DFT results

crystal & space group & case & method & remark & result & observed \\
\hline
CsRhTe$_2$ & R-3m, rhombohedral & - & DFT-PBEsol & doubtful & average high-frequency dielectric constant 17.60; average κ$_L$ at 300 K 1.912 W/m·K; in-plane (⊥ c) lattice thermal conductivity at 300 K 2.299 W/m·K; κ$_L$ along the c axis at 300 K 1.139 W/m·K; average lattice thermal conductivity of the isotopically pure crystal at 300 K 1.919 W/m·K; mean long-wavelength refractive index 4.195 & - \\
InAl$_3$P$_3$As & P3m1, trigonal & on the lattice of InAl3P3Sb & DFT-PBEsol & without LO-TO splitting & highest optical phonon frequency at Γ 415 cm^-1 & - \\
In$_3$Ga$_5$P$_8$ & P3m1, trigonal & - & DFT-r2SCAN & - & enthalpy of formation -0.42 eV/atom & - \\
BeZnS$_2$ & P-4m2, tetragonal & +1.5% uniaxial strain along [001] & WC & - & calculated minimum direct energy gap 3.125 eV & - \\
TaPtS$_3$Se & Pm, monoclinic & - & SCAN+rVV10 & - & DOS within ~0.4 eV of E$_F$ 0.317 states/eV per atom & - \\
NaKAuP & Ama2, orthorhombic & - & BEEF-vdW & - & volume per atom 26.5 Å³ per atom & - \\
copper monoxide (CuO) & P4$_2$/mmc, tetragonal & - & WC & without LO-TO splitting & highest optical phonon frequency at Γ 547 cm^-1 & CuO (monoclinic tenorite, C2/c): highest zone-centre phonon 633.5 cm⁻¹ (powder, in situ Raman) \\
Sc2InGaO6 & P-3m1 & - & DFT (LDA) & - & calculated VBM–CBM gap 2.12 eV & - \\
La2GaAl2Ge & P-6m2 & - & DFT-HSE06 & - & DOS within ~0.2 eV of E$_F$ 0.365 states/eV per atom; G$_H$ 59.19 GPa; polycrystalline Young's modulus (Hill) 140.0 GPa; C11 169.2 GPa; C12 43.32 GPa; C13 37.47 GPa & - \\
InGa2N3 & I-4m2 & -1.5% uniaxial strain along [001] & PBEsol on HSE06 bands+SOC & - & direction-averaged μ$_e$ at 300 K 2293 cm2/V·s; electron mobility along the stress direction at 300 K 2398 cm2/V·s; mean electron mobility transverse to the applied stress at 300 K 2240 cm2/V·s; isotropically averaged hole mobility (T = 300 K) 95.16 cm2/V·s; μ$_p$ (∥ stress, 300 K) 85.73 cm2/V·s; mean hole mobility transverse to the applied stress at 300 K 99.88 cm2/V·s & InGa2N3 (alloy, P63mc): electron mobility 30 cm²/(V s) (film, doped, 300 nm, 1.7e+19 carriers per cm³, in the basal plane, 295 K, Hall mobility, mid-infrared optical Hall effect) \\
ScZrRuRh & F-43m, cubic & - & DFT-r2SCAN & doubtful & mean magnitude of the group velocity on the Fermi surface 4.099 10⁵ m/s & - \\
GaAlNSb & R3m & - & DFT-r2SCAN & - & volume per atom 18.6 Å³ per atom & - \\
Ta$_2$V$_2$CN$_3$ & Pm, monoclinic & - & DFT-PBEsol & - & Debye temperature from elastic wave velocities 688.7 K & - \\
CsKH$_2$ & R3m, rhombohedral & - & RPA@r2SCAN & - & enthalpy of formation -0.25 eV/atom & - \\
K$_2$LiOCl & P4/mmm, tetragonal & - & DFT-PBEsol & - & C33 85.92 GPa; C44 13.60 GPa; Poisson's ratio (Hill) 0.242; aggregate compressional wave velocity V$_P$ 5.079 km/s; isotropic aggregate V$_S$ 2.962 km/s; Debye temperature from elastic wave velocities 355.3 K & - \\
Mo$_2$S$_3$Te & Pm, monoclinic & - & HISS+SOC & - & calculated VBM–CBM gap 1.29 eV & - \\
Si$_3$Ge$_2$Sn & I-4m2, tetragonal & -1.2% uniaxial strain along [001] & PET-MAD-S 1.6 (machine-learned potential) & without LO-TO splitting & highest optical phonon frequency at Γ 462 cm^-1 & - \\
GaAl$_3$As$_4$ & P3m1, trigonal & on the lattice of InAl3As4 & DFT-PBEsol & without LO-TO splitting & highest optical phonon frequency at Γ 352 cm^-1 & - \\
MgCdSSe & Pmm2, orthorhombic & +0.8% biaxial strain in the (010) plane & DFT-r2SCAN & - & min. optical phonon freq. at Γ (imag. as negative) 66.81 cm^-1; average κ$_L$ at 300 K 9.732 W/m·K; average lattice thermal conductivity of the isotopically pure crystal at 300 K 10.13 W/m·K & - \\
Rh$_2$ZnIn & P4/mmm, tetragonal & +2% biaxial strain in the (110) plane, other dimensions held & DFT-HSE06 & - & min. optical phonon freq. at Γ (imag. as negative) 116.8 cm^-1 & - \\
Pd$_2$SiGe$_2$ & Cm, monoclinic & - & PET-OMat-S (machine-learned potential) & - & volume per atom 18.1 Å³ per atom & - \\
Pd$_6$Ag$_2$B & Fm-3m, cubic & - & BEEF-vdW & - & volume per atom 15.5 Å³ per atom & - \\
NbTiN & P4/nmm & - & AM05 & - & enthalpy of formation -0.94 eV/atom & - \\
Ta2As & P-62m & - & optB88-vdW & - & volume per atom 17.1 Å³ per atom & - \\
Cd$_2$HgSeTe$_2$ & P3m1, trigonal & - & DFT-HSE06 & - & calculated minimum direct energy gap 0.682 eV & - \\
TiMo$_4$ & R-3m, rhombohedral & - & EAM (force field) & - & volume per atom 16.0 Å³ per atom & - \\
Ba$_2$AgAuO$_4$ & C2/m, monoclinic & - & DFT-PBEsol & - & electron effective mass 0.62 m₀ & - \\
Ba2AlTaO6 & P4/mmm & - & DFT-HSE06 & - & volume per atom 12.8 Å³ per atom & - \\
ZrTaCoSi$_2$ & F222, orthorhombic & - & DFT-r2SCAN & - & magnetization M 0.40 μ_B/atom & - \\
BeHg$_2$MgTe$_4$ & I-4, tetragonal & - & TASK & - & directionally averaged hole effective mass (harmonic mean) 0.292 m₀ & - \\
La6N4TeS & C2/m & - & DFT-r2SCAN & - & enthalpy of formation -1.69 eV/atom & - \\
TaWRe$_2$P$_4$ & Fmm2, orthorhombic & - & PET-OMat-S (machine-learned potential) & - & compression modulus 215 GPa & - \\